Calculated properties

[PBE+D4] In2AlAsSb2 [Imm2]: volume per atom = 31 Å3/atom
[revPBE+D3(BJ)] AuCuSn2 [No. 164], uniaxial strain ε = +1.5% along [1-100] (remark: doubtful: the k-mesh, or the interpolation on it, may be too coarse): electronic DOS in a window of about ±0.2 eV centered on the Fermi energy = 0.315 states/eV per atom, mean carrier speed at the Fermi energy = 11.38 10⁵ m/s
[rev-vdW-DF2] In5N6Sc [No. 8]: m_h* (harmonic average over directions) = 0.251 m0
[r²SCAN] Au2InPdSn4 [No. 10], +1.5% biaxial strain parallel to (001), zero out-of-plane strain: mean nearest-neighbour distance = 2.783 angstrom, shortest bond length from Pd to its first coordination sphere = 2.720 angstrom, largest Pd–ligand distance in the first coordination shell = 2.837 angstrom
[GGA-PBEsol] Ba2BiS6Ta [No. 225], P = 4 GPa: calculated band gap = 0.9 eV
[GGA-PBEsol] F9InSc2 [No. 65]: lowest zone-centre optic mode frequency (negative when imaginary) = 64.81 cm⁻¹, mean high-frequency relative permittivity = 2.211, orientationally averaged refractive index in the long-wavelength limit = 1.487
[PET-MAD-S 1.6 (machine-learned potential)] Cl6CsCuInRb [No. 216] (remark: without LO-TO splitting): top zone-centre optical mode = 270 cm⁻¹
[GGA-PBE] Co2PtNi2 [R-3m], +0.8% biaxial strain in the (0001) plane: total magnetic moment per atom = 1.0 μ_B/atom
[LDA] luzonite AlGa3As4 [P-43m]: calculated min. direct gap = 0.780 eV; vs observed: Ga0.75Al0.25As (alloy, F-43m): band gap = 1.81 eV (film, 300 K, direct, reflectivity)
[r²SCAN] ordered ScIn0.5Al0.5O3 [No. 146]: calculated min. direct gap = 4.286 eV
[GGA-PBE] FeO3Ru [No. 160]: total magnetic moment per atom = 0.0 μ_B/atom
[PET-OMAD-S (machine-learned potential)] AlAs3B5N3 [No. 8]: volume per atom = 10 Å3/atom
[GGA-PBEsol] B4GaN3P2 [No. 160], +3% (0001) biaxial strain: perpendicular strain ε_⊥ along the (0001) normal = -0.777 %
[PET-OMAD-S+D3(BJ) (machine-learned potential)] Cd3Bi2S2Cl8 [C2/m] (remark: without LO-TO splitting): top zone-centre optical mode = 355 cm⁻¹
[HSE06@PBE] Ga2AlBAs4 [Pm]: calculated band gap = 0.9 eV
[optB88-vdW] WN2 [P-6m2], +2% uniaxial strain along [1-100]: volume per atom = 10 Å3/atom; vs observed: unstrained WN2 (R-3m): volume = 13.18 Å³/atom (diffraction)
[GGA-PBE] AgAuCu [No. 107] (remark: doubtful): mean carrier speed at the Fermi energy = 10.46 10⁵ m/s
[r²SCAN] Au [No. 225]: volume per atom = 18 Å3/atom; vs observed: volume = 16.96 Å³/atom (diffraction)
[mBJ] Al2Ga2O8Si [No. 8], +0.75% (001) biaxial strain: CBM effective mass = 0.44 m0
[rev-vdW-DF2] NaCl-type SeSn: energy per atom referenced to the Pnma structure = -2.37 meV/atom
[PET-OMAD-S (machine-learned potential)] Al2BaO6Zr [No. 155], P = 4 GPa (remark: without LO-TO splitting): top zone-centre optical mode = 765 cm⁻¹
[PET-OMAD-S (machine-learned potential)] Ni3PdSi2Sn2 [No. 6], -1% (001) biaxial strain: volume per atom = 15 Å3/atom
[LDA] AlGa2N3 [No. 36], -2.4% (001) biaxial strain: m_h* (harmonic average over directions) = 0.598 m0
[r²SCAN] Fe3Co2Ni [P4/mmm], +1.8% shear strain between [100] and [001]: mean nearest-neighbour distance = 2.436 angstrom, shortest bond length from Co to its first coordination sphere = 2.431 angstrom, largest Co–ligand distance in the first coordination shell = 2.858 angstrom
[vdW-DF-cx+U] VO2 [Fm-3m]: single-crystal elastic constant C12 = 104.7 GPa, single-crystal elastic constant C44 = 63.17 GPa, maximum site-projected spin moment = 1.282 Bohr magnetons, Poisson's ratio (Voigt–Reuss–Hill average) = 0.314, polycrystalline P-wave velocity = 8.885 km s⁻¹, S-wave velocity of the polycrystalline material = 4.623 km s⁻¹
[r2SCAN+D3(BJ)] BeZnSeTe [Pmm2] (remark: doubtful: it includes the strain energy of another functional's geometry): E_f = -0.4 eV per atom
[MACE-MPA-0 (machine-learned potential)] PtTi [P4/mmm]: volume per atom = 16 Å3/atom; vs observed: PtTi (Pm-3m): volume = 16.26 Å³/atom (diffraction)
[LDA] BeCd4Se8Zn3 [No. 6]: CBM effective mass = 0.09 m0
[GFN1-xTB (tight binding)] ordered Sn0.125Si0.875C [No. 156]: incompressibility = 201 GPa
[WC] Nb2O5 [Cmmm], +2.4% uniaxial strain along [100], other dimensions held: calculated band gap = 1.3 eV; vs observed: unstrained Nb2O5 (orthorhombic, Pbam): band gap = 3.5 eV
[GGA-PBEsol] BrCuILi [No. 156]: CBM effective mass = 0.22 m0
[B3PW91] SSeSn [No. 11], -1.6% (100) biaxial strain: calculated band gap = 1.6 eV; vs observed: SSeSn (alloy, P-3m1): band gap = 1.59 eV (nanostructure, diffuse reflectance)